When ZnAm6Si2S14 (#143) is calculated with r²SCAN, the free-carrier plasma frequency is 0.39 eV, the rms Fermi velocity ⟨v_F²⟩^(1/2) is 0.60 ×10⁵ m/s, the ρ_0 × λ is 239 ×10⁻¹⁶ Ω m², the minimum plasma energy ħω_p is 0.20 eV, the largest principal value of ω_p is 0.61 eV and the electrical resistivity times electron mean free path (ρ·λ) for transport along the best axis is 112 ×10⁻¹⁶ Ω m². When FePdP6 (#12) is calculated with r²SCAN, the shear modulus is 108 GPa, the elastic modulus (E) is 261 GPa, the Poisson ratio is 0.21, the D_calc is 4.68 g cm⁻³, the bulk modulus under hydrostatic loading is 147 GPa and the A_U is 0.02. When MgSc2I6 (C2/m) is calculated with r2SCAN+rVV10, the 3d-projected electron count per Sc site in the occupied bands is 1.9, the occupied Sc 3d band centre relative to the VBM is -2.50 eV, the 5p-projected electron count per I site in the occupied bands is 5.4 and the occupied I 5p band centre relative to the VBM is -4.20 eV. We ran r²SCAN on Mg2Au4InSn (#166) and found that its C_abs/V of a small sphere in water (400–700 nm) is 7.8 μm²/μm³ and its C_abs/V of a small sphere in water (700–1350 nm) is 1.9 μm²/μm³. When Ca2LaFe2GaO8 (#6) is calculated with r2SCAN+U shifted to the HSE06 gap, the photon energy at which the direct absorption coefficient reaches 1 μm⁻¹ is 3.92 eV, the theoretical onset–gap separation (E_onset − E_gap) is 0.45 eV, the photon energy at which the direct absorption coefficient reaches 10 μm⁻¹ is 4.37 eV, the direct optical absorption coefficient α at λ = 589 nm is 0.00 per μm and the photovoltaic efficiency limit of a 0.5 μm film from direct optical transitions is 0.3 %. When Cs2Ni3Te4 (Fmmm) is calculated with r2SCAN+rVV10 shifted to the HSE06 gap, the theoretical onset–gap separation (E_onset − E_gap) is 0.62 eV, the photon energy at which the direct absorption coefficient reaches 10 μm⁻¹ is 2.24 eV, the direct optical absorption coefficient α at λ = 589 nm is 2.4 per μm and the photovoltaic efficiency limit of a 0.5 μm film from direct optical transitions is 16.2 %. We ran r²SCAN on ordered W0.25Mo0.75 (#65) and found that its average QTAIM charge of W is -0.11 e and its average QTAIM charge of Mo is 0.04 e. We ran r²SCAN on Er3Ni6Ga2 (#229) and found that its nickel electric field gradient (V_zz) is -3.12 ×10²¹ V/m², its (V_xx − V_yy)/V_zz at the Ni site is 0.02, its absolute value of the nuclear quadrupole coupling constant of nickel is 12.2 MHz, its highest zero-field quadrupole resonance frequency of the Ni nuclei is 6.12 MHz, its gallium electric field gradient (V_zz) is 5.23 ×10²¹ V/m² and its (V_xx − V_yy)/V_zz at the Ga site is 0.00. We ran r²SCAN on europium dicarbide (#15) and found that its magnetization M is 0.00 μB per atom. Measurements on EuC2 (C2/c) find a saturation moment per atom of 2.233 μB (ceramic, 2.5 K, vibrating sample magnetometry up to 14 T). We ran r2SCAN+rVV10 on Ba4GaI2Br (#10) and found that its resistivity–mean free path product along the worst axis is 67.9 ×10⁻¹⁶ Ω m². When CaMgP (#139) is calculated with r²SCAN, the NN Mg–P separation is 2.82 Å and the NN Ca–P separation is 2.98 Å. We ran r2SCAN+U on MgCrSi2O6 (C2/c) and found that its conduction-band density-of-states effective mass is 4.7 m_0, its effective density of states for electrons at T = 300 K is 2.6e+20 per cm³, its energy offset of the next same-spin conduction band is 0.13 eV, its m_h* is 20 m_0, its effective hole mass for density of states calculations is 23 m_0 and its effective density of states in the valence band at 300 K is 2.8e+21 per cm³. When NaErSe2 (R-3m) is calculated with r²SCAN, the average QTAIM charge of Na is 0.86 e, the average QTAIM charge of Er is 1.91 e and the average QTAIM charge of Se is -1.39 e. When NiRh4 (I4/m) is calculated with r²SCAN, the fractional change in magnetic moment per fractional change in volume is 4.17 and the bulk modulus under hydrostatic loading is 258 GPa. When C6H4AgNO2 (P21/c) is calculated with r2SCAN+rVV10 shifted to the HSE06 gap, the long-wavelength refractive index is 1.89, the optical dielectric constant is 3.58, the real refractive index (589 nm) is 1.96, the long-wavelength Δn is 0.355, the birefringence at a wavelength of 589 nm is 0.391 and the Abbe number is 18. When MgAu2Al (#225) is calculated with r²SCAN, the NN Au–Al separation is 2.79 Å and the NN Mg–Au separation is 2.79 Å. We ran r2SCAN+U on Ba2Bi2CuMgF14 (#15) and found that its average QTAIM charge of Ba is 1.76 e, its average QTAIM charge of Bi is 2.24 e, its average QTAIM charge of Cu is 1.42 e, its average QTAIM charge of Mg is 1.80 e and its average QTAIM charge of F is -0.80 e. When K6Cu2O5 (#12) is calculated with r2SCAN shifted to the HSE06 gap, the long-wavelength refractive index is 1.75, the optical dielectric constant is 3.06, the real refractive index (589 nm) is 1.82, the long-wavelength Δn is 0.276, the birefringence at a wavelength of 589 nm is 0.392 and the Abbe number is 10. When Na2CuV2O4F6·2H2O (P21/c) is calculated with r2SCAN+U, the E_VBM − E_VBM(opposite spin) is 0.03 eV and the opposite-spin CBM relative to the overall CBM is 0.61 eV. When BaTaV2O8 (P1) is calculated with HSE, the theoretical band-gap energy is 1.87 eV. We ran r2SCAN+rVV10 on Ag5Cl8 (#12) and found that its resistivity–mean free path product along the worst axis is 516 ×10⁻¹⁶ Ω m² and its current spin polarisation P is -19 %. We ran r2SCAN+U on Mg6ZnFeO8 (#123) and found that its formation enthalpy is -2.66 eV atom⁻¹. We ran r²SCAN on CaPtAl4 (#63) and found that its reflectance (λ = 450 nm) is 58 %, its reflectance (λ = 550 nm) is 59 %, its reflectance (λ = 633 nm) is 60 % and its reflectance (λ = 650 nm) is 60 %. When Cs2Li3Br5 (C2/m) is calculated with r2SCAN+rVV10, the first-order pressure coefficient of the electronic gap is 150 meV/GPa, the theoretical dE_g/d ln V is -2.71 eV, the theoretical derivative of the smallest direct gap with respect to ln V is -2.71 eV and the bulk modulus under hydrostatic loading is 18.1 GPa.